{"compound": "(10-10)-oriented Ca3NiAl3Si2 surface", "space_group": "No. 189", "system": "film 11.8 angstroms in thickness", "method": "r²SCAN+rVV10", "theoretical band gap Eg [eV]": 0.0}
{"compound": "(11-20)-oriented Hf2CBi surface", "space_group": "No. 194", "system": "film 5.1 angstroms in thickness", "method": "hybrid DFT (HSE06)", "theoretical band gap Eg [eV]": 0.0}
{"compound": "Ga2SiO", "space_group": "No. 43", "method": "hybrid DFT (HSE06)", "theoretical band gap Eg [eV]": 0.4}
{"compound": "Ti2Sn", "space_group": "I4/mmm", "method": "DFT (LDA)", "theoretical band gap Eg [eV]": 0.0}
{"compound": "B5N4P", "space_group": "I-4", "system": "(100) surface, 6.0 Å film", "method": "DFT (PBEsol)", "theoretical band gap Eg [eV]": 1.1}
{"compound": "(100)-oriented Rh8Co surface", "space_group": "No. 139", "system": "film 8.0 angstroms in thickness", "method": "hybrid DFT (HSE06)", "remark": "not the ground state", "theoretical band gap Eg [eV]": 0.0}
{"compound": "(10-11)-oriented Hf5N4 surface", "space_group": "No. 166", "system": "film 5.5 angstroms in thickness", "method": "DFT (r2SCAN)", "theoretical band gap Eg [eV]": 0.0}
{"compound": "(11-20)-oriented CsBiSTe surface", "space_group": "No. 160", "system": "film 10.9 angstroms in thickness", "method": "hybrid DFT (HSE06)", "theoretical band gap Eg [eV]": 2.0}
{"compound": "FeCo5Ga6", "space_group": "Immm", "system": "(001) surface, 6.0 Å film", "method": "DFT (PBEsol)", "theoretical band gap Eg [eV]": 0.0}
{"compound": "(10-10)-oriented ScS surface", "space_group": "No. 194", "system": "film 12.3 angstroms in thickness", "method": "HISS", "theoretical band gap Eg [eV]": 0.0, "experiment": "bulk ScS (Fm-3m): band gap = 0 eV (metallic, no gap)"}
{"compound": "GdRu2B2", "space_group": "Fddd", "method": "HSEsol", "theoretical band gap Eg [eV]": 0.0}
{"compound": "ZnP2", "space_group": "No. 33", "method": "TASK", "theoretical band gap Eg [eV]": 2.1, "experiment": "ZnP2 (β): band gap = 1.6 eV (single crystal, direct, forbidden transition, E perpendicular to c, optical absorption)"}